Computed values

Within r²SCAN, CrNiRh (Imm2) is found to have a volume of 12.4 Å³ per atom. ZrPd5Si (No. 123) was studied in r²SCAN, where its volume equals 15.7 Å³ per atom. Within r2SCAN+rVV10, C12H12BiCl3N2 (P-1) is found to have a volume of 12.1 Å³ per atom. Within r2SCAN+rVV10, NaNbO(SeO3)2 (No. 36) is found to have a volume of 13.7 Å³ per atom. Within r²SCAN, Ni4Al11 (No. 2) is found to have a volume of 13.8 Å³ per atom. Sc3Pd4Ag (No. 166) was studied in r²SCAN, where its volume equals 17.2 Å³ per atom. Fe5O3F7 (No. 5) was studied in r2SCAN+U, where its volume equals 11.5 Å³ per atom. Within r2SCAN+rVV10, Cs4AuI7 (No. 12) is found to have a volume of 51.3 Å³ per atom. Within r²SCAN, silver(I) tellurate (Ag2TeO4) (No. 55) is found to have a volume of 13.5 Å³ per atom. Ag3CuS2 (I41/a) was studied in r²SCAN, where its volume equals 19.2 Å³ per atom. Experiment gives Ag3CuS2 (I41/amd) a volume of 18.41 Å³/atom (diffraction). SrFe2Sn2 (Pmmn) was studied in r²SCAN, where its volume equals 23.1 Å³ per atom. K3PmDy2Se6 (C2/m) was studied in r2SCAN+rVV10, where its volume equals 28.9 Å³ per atom. ScZr2Ir3 (No. 164) was studied in r²SCAN, where its volume equals 17.5 Å³ per atom. Sr2NiBr6 (P21/c) was studied in r2SCAN+U+rVV10, where its volume equals 28.4 Å³ per atom. Ti2NiZn (No. 99) was studied in r²SCAN, where its volume equals 14.2 Å³ per atom. Rb2MgNiF6 (No. 123) was studied in r2SCAN+U, where its volume equals 13.5 Å³ per atom. SrIr2Al9 (No. 191) was studied in r²SCAN, where its volume equals 19.1 Å³ per atom. Ba8Sn2Bi (C2/m) was studied in r²SCAN, where its volume equals 48.6 Å³ per atom. Within r²SCAN, MnRuRhGa (No. 216) is found to have a volume of 13.5 Å³ per atom. SrPtCuAs2 (No. 129) was studied in r²SCAN, where its volume equals 19.6 Å³ per atom. Within r²SCAN, RhIrZn2 (No. 225) is found to have a volume of 13.4 Å³ per atom. LaAuZn2Ge (No. 44) was studied in r²SCAN, where its volume equals 19.9 Å³ per atom. Within r²SCAN, Rh2AgB (P-3m1) is found to have a volume of 13.2 Å³ per atom. Within r²SCAN, Fe5Ni (No. 65) is found to have a volume of 11.6 Å³ per atom.